Simulation summary

We ran r²SCAN on monoclinic Pt2CoNiSi4 (space group Pm) and found that its electronic density of states near the Fermi level (within about 0.2 eV) is 0.270 states/eV per atom.
When a 2D sheet of ZrNCl (uniaxially strained in-plane by +1.5%, normal to a shortest lattice vector) is calculated with PBE0@PBE, the CBM depth below vacuum is 3.9 eV.
When monoclinic Zn6GaAl3O12 (space group Cm) is calculated with r²SCAN, the hole conductivity effective mass (directional harmonic mean) is 1.301 mₑ.
When Ba2SnPbO6 (space group Fm-3m) (+2% biaxial strain in the (001) plane) is calculated with HSE06, the computed electronic band gap is 0.0 eV.
We ran GGA-PBEsol on monoclinic ordered W0.5Mo0.5S2 (space group Pm) (biaxially strained by -2.4% in the (001) plane) and found that its electronic density of states near the Fermi level (within about 0.4 eV) is 0.294 states/eV per atom.
We ran HSE06@PBE on trigonal CaZrO3 (space group P3m1) (biaxially strained by -1% in the (0001) plane) and found that its computed lowest direct bandgap is 5.587 eV.
When orthorhombic ZrWO5 (space group Pmm2) (external pressure of 5 GPa) is calculated with GGA-PBE, the unit-cell edge length a is 3.805 Å, the unit-cell edge length b is 7.662 Å, the lattice parameter c is 6.270 Å, the ρ_calc is 6.451 g/cm³, the average nearest-neighbor distance is 1.889 Å and the shortest bond length from Zr to its first coordination sphere is 1.958 Å.
We ran PET-OMat-S (machine-learned potential) on cubic TiNi2Au (space group Fm-3m) and found that its formation enthalpy is -0.3 eV/atom.
We ran PW91 on rhombohedral BaTiO3 and found that its V/N is 13 Å3/atom. As measured, it has a volume of 12.85 Å³/atom (diffraction).
When hexagonal MoSSe (space group P-6m2) (-1% axial strain in the [11-20] direction) is calculated with PBE+D3(BJ), the V/N is 18 Å3/atom.
When orthorhombic MgF2 (space group Imma) (initialized in the C2/m phase) is calculated with GGA-PBE (remark: without LO-TO splitting), the highest Γ-point phonon frequency is 625 1/cm. Experiment gives MgF2 (rutile, P42/mnm) a highest zone-centre phonon of 511.2 cm⁻¹ (single crystal, 300 K, Raman spectroscopy).
We ran PBEsol+D3(BJ) on CsBr (space group Pm-3m) (on the lattice of CsI) (remark: doubtful) and found that its hole conductivity effective mass (directional harmonic mean) is 1.364 mₑ.
When orthorhombic Mn2SeSO8 (space group Amm2) (biaxially strained by +1% in the (001) plane) is calculated with r²SCAN, the magnetic moment per atom is 0.8 μB per atom.
We ran GGA-PBE on Zr5C2N3 (space group R-3m) and found that its electronic density of states near the Fermi level (within about 0.2 eV) is 0.256 states/eV per atom.
We ran GGA-PBE on perovskite HgTiO3 (space group R-3c) (+1% axial strain in the [1-100] direction) and found that its hole conductivity effective mass (directional harmonic mean) is 3.877 mₑ.
When orthorhombic TiTaSi4 (space group Amm2) is calculated with r²SCAN, the electronic density of states near the Fermi level (within about 0.2 eV) is 0.391 states/eV per atom.
When tetragonal NiCu2Li (space group P4/mmm) is calculated with PET-OMat-S (machine-learned potential), the C44 is 85.28 GPa, the Poisson's ratio (Voigt–Reuss–Hill average) is 0.324, the longitudinal acoustic velocity (polycrystalline average) is 4.882 km/s, the speed of sound (shear waves, polycrystal) is 2.489 km/s and the Debye temperature derived from elastic moduli is 368.7 K.
When CdI2-type HfS2 (biaxially strained by -3.6% in the (0001) plane) is calculated with PBE+D3(BJ), the V/N is 20 Å3/atom.
We ran LDA on tetragonal LuScAl2O6 (space group P4/mmm) (external pressure of 6 GPa) and found that its computed lowest direct bandgap is 2.551 eV.
We ran GGA-PBE on TiMo (space group Cmmm) (+0.5% uniaxial strain along [010]) and found that its lowest optical-branch frequency at the BZ center (negative for an imaginary mode) is 165.8 1/cm.
When a 2D sheet of WS2 is calculated with GGA-PBEsol, the average nearest-neighbor distance is 2.415 Å, the geometric thickness (center to center of the outermost atoms) is 3.194 Å, the unit-cell edge length a is 3.138 Å and the mean W-site bond distance (CN = 6) is 2.415 Å.
When cubic Sb2Sn2O7 (space group Fd-3m) is calculated with GGA-PBEsol, the computed lowest direct bandgap is 2.261 eV.
When rhombohedral InGaAsSb (space group R3m) (biaxially strained by +2.4% in the (0001) plane) is calculated with PBE+D3(BJ), the electronic density of states near the Fermi level (within about 0.2 eV) is 0.107 states/eV per atom, the strain energy per atom is 9.225 meV/atom and the ⟨σ_∥⟩ (tension positive) is 2.085 GPa.
When LuCuSn (space group P63mc) (-1.6% biaxial strain in the (10-10) plane) is calculated with vdW-DF-C09, the electronic density of states near the Fermi level (within about 0.2 eV) is 0.163 states/eV per atom, the strain energy per atom is 5.970 meV/atom and the ⟨σ_∥⟩ (tension positive) is -2.959 GPa.
We ran GGA-PBE on tetragonal ScSi2NbO8 (space group I-4m2) and found that its computed lowest direct bandgap is 3.018 eV.
We ran SevenNet-l3i5 (machine-learned potential) on tetragonal Gd2MnFeSi2 (space group P-4m2) and found that its C44 is 43.39 GPa.
We ran rev-vdW-DF2 on hexagonal CaIn2 (space group P63/mmc) and found that its electronic density of states near the Fermi level (within about 0.4 eV) is 0.185 states/eV per atom.
We ran HSE06@PBE on tetragonal CaMgNH (space group I-4m2) (keeping the CaMgNF lattice) and found that its computed electronic band gap is 2.6 eV.
When a 2D sheet of SnZrBi2Br2 is calculated with GGA-PBE, the WF is 4.3 eV.
When TiVO4 (space group Pmn21) (+0.5% biaxial strain in the (001) plane) is calculated with GGA-PBEsol, the V/N is 10 Å3/atom.
We ran LAK on tetragonal LaBiAl2O6 (space group P42/mcm) and found that its computed electronic band gap is 3.6 eV.
When In3AlO6 (space group R3) is calculated with GGA-PBEsol, the ρ_calc is 6.710 g/cm³, the average nearest-neighbor distance is 1.996 Å, the unit-cell edge length a is 5.337 Å, the lattice parameter c is 14.07 Å and the mean In-site bond distance (CN = 6) is 2.194 Å.